Computed values

We ran LDA on AgScF$_{4}$ in No. 123 and found that its average volume per atom is 11.9 Å3/atom.
When KH$_{2}$PO$_{3}$Se in No. 8 is calculated with MACE-MPA-0 (machine-learned potential), the lowest optical-branch frequency at the BZ center (negative for an imaginary mode) is 68.61 cm^-1.
We ran WC on Y2CN2O2 in P63/mmc and found that its E$_{f}$ is -2.27 eV atom⁻¹.
When Ca2LaAg2Ga7 in R-3m is calculated with SevenNet-0 (machine-learned potential), the Voigt–Reuss–Hill shear modulus is 14.81 GPa, the E$_{Hill}$ is 41.00 GPa, the elastic modulus C$_{11}$ is 72.91 GPa, the elastic modulus C$_{12}$ is 48.33 GPa, the elastic modulus C$_{13}$ is 49.17 GPa and the elastic modulus C$_{33}$ is 95.67 GPa.
We ran LDA on Sr$_{2}$SnI$_{6}$ in No. 166 (remark: doubtful: it includes the strain energy of another functional's geometry) and found that its E$_{f}$ is -1.78 eV atom⁻¹.
When LaH2Br in R-3m is calculated with LDA, the calculated bandgap is 2.04 eV.
When Cu$_{3}$NbO$_{4}$ in No. 121 is calculated with r2SCAN, the a-axis lattice constant is 4.651 Å, the length of lattice vector c is 9.137 Å, the theoretical density is 5.840 g/cm³ and the ⟨d$_{NN}$⟩ is 1.945 Å.
When monoclinic Y$_{2}$O$_{3}$ (at 5 GPa) is calculated with PBEsol, the median optical transition energy is 8.884 eV.
We ran SevenNet-l3i5 (machine-learned potential) on BaPb$_{3}$S$_{4}$ in No. 123 (remark: without LO-TO splitting) and found that its highest-frequency Γ mode without LO–TO splitting is 221 cm^-1.
We ran r2SCAN on Co4As4Te3Se in R3 (on the lattice of Ir4As4Te3Se) and found that its calculated bandgap is 0.44 eV.
When Tl2Al2Se3S in Pm is calculated with mBEEF, the hole effective mass m$_{h}$* harmonically averaged over directions is 0.950 mₑ and the median optical transition energy is 5.634 eV.
When rhombohedral KNbO3 in R3m (-4.5% biaxial strain in the (11-20) plane) is calculated with SCAN+rVV10, the calculated E$_{g}$^dir is 3.418 eV.
We ran SCAN on Mg$_{4}$Pt$_{2}$GaSn in No. 187 (+1% uniaxial strain along [1-100]) and found that its average DOS within approximately ±0.2 eV of the Fermi level is 0.176 states/eV per atom.
When MoRu3NiSi7 in Pmm2 is calculated with PET-OMat-S (machine-learned potential) (remark: doubtful: it relaxed to a cell whose proportions differ from the given one's by over 8%), the E$_{f}$ is -0.26 eV atom⁻¹.
We ran HSE12s on In3Ag2Co2Sb3 in P3m1 (at 4 GPa) and found that its average volume per atom is 20.3 Å3/atom.
We ran OFR2 on γ′-Ni3Al in Pm-3m (+2% biaxial strain in the (001) plane, other dimensions held) and found that its calculated bandgap is 0.00 eV. When unstrained Ni3Al (Cu3Au type, Pm-3m) is measured, the band gap is 0 eV (a metal, no gap).
When ZnMn2TiO6 in R3 is calculated with r2SCANh, the calculated bandgap is 1.96 eV.
We ran r2SCAN on PbCuF$_{4}$ in No. 12 and found that its polycrystalline shear wave velocity is 1.835 km/s and its θ$_{D}$ from the mean sound velocity is 246.9 K.
We ran SOGGA on BiCrCl$_{6}$ in No. 5 (spins up-up-down) and found that its magnetization M is 0.12 μB per atom.
We ran BEEF-vdW on MgZr4N5 in Immm (-1.5% biaxial strain in the (001) plane) and found that its average volume per atom is 11.7 Å3/atom.
When ordered Zr$_{0.2}$Ti$_{0.8}$Se$_{2}$ in No. 164 is calculated with PBEsol+DMFT, the largest long-lived d-shell local moment in the paramagnetic state is 0.062 μ_B, the largest unscreened (instantaneous) d-shell local moment is 1.462 μ_B and the quasiparticle mass enhancement is 1.083.
When Mg$_{6}$TiO$_{8}$ in No. 225 (+2% uniaxial strain along [001]) is calculated with MS1, the hole effective mass m$_{h}$* harmonically averaged over directions is 1.949 mₑ.
When Cs$_{2}$Zn$_{2}$SbP in No. 187 (P-6m2 order with 50% unlike pairs) is calculated with PBEsol, the energy difference ΔE with respect to the P-6m2 arrangement having 0% dissimilar-atom pairs is -29.47 meV per atom.
When Cu$_{2}$HfTe$_{3}$ in No. 12 is calculated with HSE06, the average volume per atom is 25.1 Å3/atom. Experimentally, Cu2HfTe3 (C2/m) has a volume of 24.42 Å³/atom (diffraction).